{"compound": "rhombohedral CeBa2As2H2", "space_group": "R-3m", "method": "r²SCAN+rVV10", "E_form [eV atom⁻¹]": -1.11}
{"compound": "tetragonal MoLi2O4", "space_group": "I-42d", "method": "r2SCAN meta-GGA", "atomic volume [Å³/atom]": 12.4, "measured": "MoLi2O4 (R-3): volume 13.49 Å³/atom (150 K, diffraction)"}
{"compound": "monoclinic YNa2CsCl6", "space_group": "P21", "method": "r²SCAN+rVV10", "atomic volume [Å³/atom]": 27.8}
{"compound": "TiN on 2.35 nm HfO2 and 0.4 nm SiO2, cap plane with 1 Sc and 2 Zr, oxygen plane with 3 vacant, contact plane with 4 vacant, second plane with 1 C", "method": "PBEsol rigid separation", "interfacial work of separation [J m-2]": 8.36}
{"compound": "orthorhombic VK3O4", "space_group": "Pnma", "method": "r2SCAN meta-GGA", "E_form [eV atom⁻¹]": -2.37}
{"compound": "Mg2GaSbO6", "space_group": "R3", "method": "r²SCAN+rVV10", "E_form [eV atom⁻¹]": -2.35}
{"compound": "YCoGaGe2", "space_group": "I4mm", "method": "r2SCAN meta-GGA", "magnetic moment per atom [Bohr magnetons per atom]": 0.00}
{"compound": "tetragonal Li4S2O4", "space_group": "P-42m", "method": "DFT-LDA", "calculated band gap [eV]": 3.84}